Calculated properties

* cubic MgO₂: HSE06@PBE calculated direct band gap 6.696 eV; vs observed: MgO2 (Pa-3): optical gap 4.41 eV (nanostructure, UV-Vis absorption)
* HfTa2N3 in P-3m1: GGA-PBEsol enthalpy of formation -1.38 eV atom⁻¹
* RhNiAl2 in C2/m: PW91 atomic volume 13.6 Å³/atom
* GeSiO4 in P321, -1.6% biaxial strain in the (0001) plane: r²SCAN a-axis lattice constant 5.023 Å, lattice parameter c 8.931 Å, density ρ 2.803 g/cc, nearest-neighbor distance averaged over all atoms 1.659 Å, min. Ge–1NN distance 1.717 Å, largest Ge–ligand distance in the first coordination shell 1.741 Å
* monoclinic NiPtSi₄Ta₂ in Pm, No. 6: GGA-PBEsol mean distance between the tantalum site and the 10 closest atoms 2.766 Å
* rhombohedral Ga₂NTe in R-3m, No. 166: PET-OMat-S (machine-learned potential) enthalpy of formation 0.25 eV atom⁻¹
* NaBiS2 in I41/amd: MACE-MPA-0 (machine-learned potential) energy difference ΔE with respect to the P4/mmm phase -72.79 meV per atom
* rhombohedral MgS₂Zn in R-3m, No. 166: GGA-PBE enthalpy of formation -0.94 eV atom⁻¹